{"compound": "TiMoS3Se", "space_group": "P3m1, trigonal", "method": "rVV10", "formation energy [eV per atom]": -1.0}
{"compound": "ordered SrIrSn0.5Si0.5", "space_group": "P4mm, tetragonal", "method": "HSE", "remark": "doubtful: it relaxed to a cell whose proportions differ from the given one's by over 8%", "density of states within about 0.4 eV of the Fermi level [states/eV per atom]": 0.435, "highest zone-centre vibration of the computed cell [cm⁻¹]": 377.5}
{"compound": "La4Pt2Cu3Ag3", "space_group": "Fmm2, orthorhombic", "method": "r²SCAN+rVV10", "volume [Å³ per atom]": 22}
{"compound": "Sn7Se4Te3", "space_group": "R3m, rhombohedral", "method": "HSE", "computed band gap [eV]": 0.0}
{"compound": "tetragonal barium dioxide", "space_group": "I4/mmm, tetragonal", "system": "+1.5% [110] uniaxial strain", "method": "HSE", "remark": "doubtful: two programs disagree under PBEsol", "lattice constant c [Å]": 6.838, "observed": "unstrained BaO2 (C11, I4/mmm): a = 3.806, c = 6.841 Å"}
{"compound": "ScIr2In", "space_group": "P4/mmm, tetragonal", "method": "vdW-DF2", "volume [Å³ per atom]": 18}
{"compound": "ZrAuZn", "space_group": "P6_3/mmc, hexagonal", "method": "HSE", "computed band gap [eV]": 0.0}
{"compound": "chalcopyrite CGSe", "space_group": "I-42d, tetragonal", "system": "+1% (100) biaxial strain, out-of-plane dimension fixed", "method": "r²SCAN", "remark": "without LO-TO splitting", "highest zone-center phonon frequency [cm⁻¹]": 238, "observed": "unstrained CuGaSe2 (I-42d): highest zone-centre phonon = 257 cm⁻¹ (polarised infrared reflectivity)"}
{"compound": "SrPt3Ga2", "space_group": "P6/mmm", "method": "r²SCAN", "density of states within about 0.2 eV of the Fermi level [states/eV per atom]": 0.244, "Drude plasma energy (mean over directions) [eV]": 5.765, "Drude plasma energy (in the basal plane) [eV]": 3.240, "Drude plasma energy (along c) [eV]": 8.872, "resistivity times mean free path, ρλ (mean over directions) [10⁻¹⁶ Ω m²]": 15.77, "resistivity times mean free path, ρλ (in the basal plane) [10⁻¹⁶ Ω m²]": 37.94}
{"compound": "ordered BeSe0.5Te0.5", "space_group": "I-42d, tetragonal", "method": "r²SCAN", "remark": "doubtful", "mean electron effective mass [electron masses]": 0.34}
{"compound": "RbCdBiF6", "space_group": "P312, trigonal", "method": "r²SCAN+D3(BJ)", "mean electron effective mass [electron masses]": 1.14}
{"compound": "La2Ni3Ge", "space_group": "P-6m2, hexagonal", "method": "HISS+SOC", "computed band gap [eV]": 0.0}
{"compound": "ordered YHf0.5Zr0.5NO2", "space_group": "C2, monoclinic", "system": "at the lattice parameters of La2HfZrN2O4", "method": "HSE", "computed band gap [eV]": 3.5}
{"compound": "Ca3MgO", "space_group": "Pm-3m, cubic", "system": "at the lattice parameters of Ba3MgO", "method": "AM05", "computed band gap [eV]": 0.0}
{"compound": "CdCu4", "space_group": "I4/m", "method": "GGA-PBEsol", "formation energy [eV per atom]": 0.1}
{"compound": "strontium chromate(VI) (SrCrO4)", "space_group": "I4_1/amd, tetragonal", "method": "PET-MAD-S 1.6 (machine-learned potential)", "remark": "without LO-TO splitting", "highest zone-center phonon frequency [cm⁻¹]": 903, "observed": "SrCrO4 (P21/c): highest zone-centre phonon = 970 cm⁻¹ (single crystal, Raman spectroscopy)"}
{"compound": "PbCdSe2", "space_group": "R-3m, rhombohedral", "system": "+1% [0001] uniaxial strain", "method": "GGA-PBEsol", "remark": "without LO-TO splitting", "highest zone-center phonon frequency [cm⁻¹]": 152}
{"compound": "ordered Sn0.5Si0.25Ge0.25Se2", "space_group": "P-1, triclinic", "method": "LDA", "bulk modulus [GPa]": 38}
{"compound": "ZrAl2Mn3", "space_group": "P4/mmm, tetragonal", "method": "PET-OMat-S (machine-learned potential)", "remark": "doubtful: it relaxed to a cell whose proportions differ from the given one's by over 8%", "volume [Å³ per atom]": 14}
{"compound": "VCo3Al2", "space_group": "P4/mmm, tetragonal", "system": "at the lattice parameters of ZrCo3Al2", "method": "GGA-PBEsol", "lowest optical phonon at the zone centre (negative if imaginary) [cm⁻¹]": 125.7}
{"compound": "Lu2TiO5", "space_group": "C2/c", "method": "SevenNet-l3i5 (machine-learned potential)", "remark": "without LO-TO splitting", "highest zone-center phonon frequency [cm⁻¹]": 685}
{"compound": "PdPtAgGa", "space_group": "I4/mmm, tetragonal", "system": "ε_biax = +2% in the (001) plane", "method": "GGA-PBEsol", "density of states within about 0.2 eV of the Fermi level [states/eV per atom]": 0.299, "energy relative to the unstrained cell [meV/atom]": 5.937, "mean in-plane stress, positive in tension [GPa]": 2.852}
{"compound": "In2SbTe", "space_group": "P4/mmm, tetragonal", "method": "HSE", "lowest optical phonon at the zone centre (negative if imaginary) [cm⁻¹]": 27.62}
{"compound": "BaLaCu2Zn2", "space_group": "P-3m1, trigonal", "method": "PET-OMAD-S (machine-learned potential)", "remark": "doubtful: it relaxed to a cell whose proportions differ from the given one's by over 8%", "bulk modulus [GPa]": 45}
{"compound": "NaSrScF6", "space_group": "P312, trigonal", "method": "MS-PBEl", "formation energy [eV per atom]": -3.6}
{"compound": "CdCu2O3", "space_group": "Pmmn", "method": "MACE-MPA-0 (machine-learned potential)", "volume [Å³ per atom]": 13}
{"compound": "LaPt2Al", "space_group": "R-3m, rhombohedral", "method": "r²SCAN", "density of states within about 0.2 eV of the Fermi level [states/eV per atom]": 0.541, "mean Fermi velocity [10⁵ m/s]": 5.430, "Drude plasma energy (mean over directions) [eV]": 5.311, "Drude plasma energy (in the basal plane) [eV]": 5.774, "Drude plasma energy (along c) [eV]": 4.237, "resistivity times mean free path, ρλ (mean over directions) [10⁻¹⁶ Ω m²]": 11.70}
{"compound": "Sr3W2O9", "space_group": "R-3m", "method": "GGA-PBEsol", "volume [Å³ per atom]": 13}
{"compound": "PtNiCuAl3", "space_group": "P4mm, tetragonal", "method": "GGA-PBEsol", "elastic constant C33 [GPa]": 198.9, "elastic constant C44 [GPa]": 104.0, "Drude plasma energy (mean over directions) [eV]": 6.255, "Drude plasma energy (in the basal plane) [eV]": 6.758, "resistivity times mean free path, ρλ (mean over directions) [10⁻¹⁶ Ω m²]": 10.62, "resistivity times mean free path, ρλ (in the basal plane) [10⁻¹⁶ Ω m²]": 9.364}
{"compound": "Sc2ZrAg3", "space_group": "P4/mmm", "system": "on the lattice of Sc2ZrPd3", "method": "HSEsol", "computed band gap [eV]": 0.0}
{"compound": "Nb2PdSi2", "space_group": "Immm, orthorhombic", "system": "+1.5% axial strain along [100] at fixed cross-section", "method": "r²SCAN", "computed band gap [eV]": 0.0}
{"compound": "HfTaNbCu", "space_group": "F-43m", "method": "HSEsol+SOC", "volume [Å³ per atom]": 17}